First-principles data

Calculations on rhombohedral In1 P1 (space group R-3m) with PET-MAD-S 1.6+D3(BJ) (machine-learned potential) yield an elastic constant C44 of 24.83 GPa.

Calculations on tetragonal Ag2 As2 Sr1 (space group P4/nmm) with PET-OMat-S (machine-learned potential) yield an elastic constant C44 of 18.20 GPa.

With SevenNet-l3i5 (machine-learned potential), we obtain for tetragonal Ag1 Cu1 Ir1 Ru1 (space group P4mm) an elastic constant C44 of 70.45 GPa, a Poisson's ratio (Hill) of 0.349, a polycrystalline P-wave velocity of 4.629 km s⁻¹, a polycrystalline shear wave velocity of 2.227 km s⁻¹ and a θD from the mean sound velocity of 303.6 K.

With PET-OMat-S (machine-learned potential), we obtain for tetragonal Ag1 Cl2 K1 (space group P4/mmm) an elastic constant C44 of 7.64 GPa.

Calculations on rhombohedral As1 Ga1 In1 N1 (space group R3m) with PET-OMAD-S (machine-learned potential) yield an elastic constant C44 of 23.42 GPa, a Poisson's ratio (Hill) of 0.396, a calculated Vickers hardness (empirical relation) of 2.485 GPa, a polycrystalline P-wave velocity of 3.967 km s⁻¹, a polycrystalline shear wave velocity of 1.647 km s⁻¹ and a θD from the mean sound velocity of 209.0 K.

With PET-OMat-S (machine-learned potential), we obtain for tetragonal Ni3 P8 Ti4 (space group P-4m2) an elastic constant C44 of 85.80 GPa.

Calculations on fluorite-type NiSi2 with DFT-PBEsol yield an elastic constant C44 of 74.36 GPa.

Calculations on hexagonal Te2 Ti1 (space group P6_3/mmc) with rev-vdW-DF2 yield an elastic constant C44 of 6.04 GPa and a Poisson's ratio (Hill) of 0.318.

With MACE-MPA-0 (machine-learned potential), we obtain for hexagonal Cr1 Mo1 N2 (space group P6_3/mmc) an elastic constant C44 of 200.8 GPa, a Poisson's ratio (Hill) of 0.290, a polycrystalline P-wave velocity of 9.114 km s⁻¹, a polycrystalline shear wave velocity of 4.958 km s⁻¹ and a θD from the mean sound velocity of 782.4 K.

Calculations on tetragonal Ca1 Mg1 N4 Ta2 (space group I-4m2) with PET-OMat-S (machine-learned potential) yield an elastic constant C44 of 101.3 GPa.

Calculations on CsCl-type PdIn with DFT-PBE yield an elastic constant C44 of 44.64 GPa, a Drude ħω_p (rms average over x, y and z) of 7.519 eV, a (ρλ)_avg over directions of 8.934 10⁻¹⁶ Ω m², a Poisson's ratio (Hill) of 0.385, a polycrystalline P-wave velocity of 3.838 km s⁻¹ and a polycrystalline shear wave velocity of 1.659 km s⁻¹.

Calculations on rhombohedral Al1 In1 Se3 (space group R-3c) with MACE-MPA-0 (machine-learned potential) yield an elastic constant C44 of 14.45 GPa, a Poisson's ratio (Hill) of 0.393, a polycrystalline P-wave velocity of 3.555 km s⁻¹, a polycrystalline shear wave velocity of 1.494 km s⁻¹ and a θD from the mean sound velocity of 175.6 K.

With EAM (force field), we obtain for Ta2MoCo9 (space group R-3m) an elastic constant C44 of 54.23 GPa, a Poisson's ratio (Hill) of 0.362, a polycrystalline P-wave velocity of 4.998 km s⁻¹, a polycrystalline shear wave velocity of 2.326 km s⁻¹ and a θD from the mean sound velocity of 338.6 K.

With PET-MAD-S 1.6 (machine-learned potential), we obtain for tetragonal N2 Sc1 Y1 (space group P4/mmm) an elastic constant C44 of 138.1 GPa.

Calculations on alpha-quartz SiO2 (space group P3_221) with SevenNet-0 (machine-learned potential) yield an elastic constant C44 of 54.64 GPa, a Poisson's ratio (Hill) of 0.058, a polycrystalline P-wave velocity of 6.088 km s⁻¹, a polycrystalline shear wave velocity of 4.171 km s⁻¹ and a θD from the mean sound velocity of 569.9 K. As measured, it has a C44 of 57.94 GPa (α-quartz, single crystal, 298 K), a Poisson's ratio of 0.08 (quartz), a longitudinal speed of sound of 5900 m/s (quartz), a transverse speed of sound of 4.09 km/s (295 K, Voigt-Reuss-Hill average of measured elastic constants) and a Debye temperature of 572 K (α, calorimetric, from low-temperature specific heat).

With DFT-PBEsol, we obtain for tetragonal As1 In4 P2 Sb1 (space group P-4m2) an elastic constant C44 of 33.99 GPa, a Poisson's ratio (Hill) of 0.300, a calculated Vickers hardness (empirical relation) of 3.925 GPa, a polycrystalline P-wave velocity of 4.154 km s⁻¹, a polycrystalline shear wave velocity of 2.221 km s⁻¹ and a θD from the mean sound velocity of 242.4 K.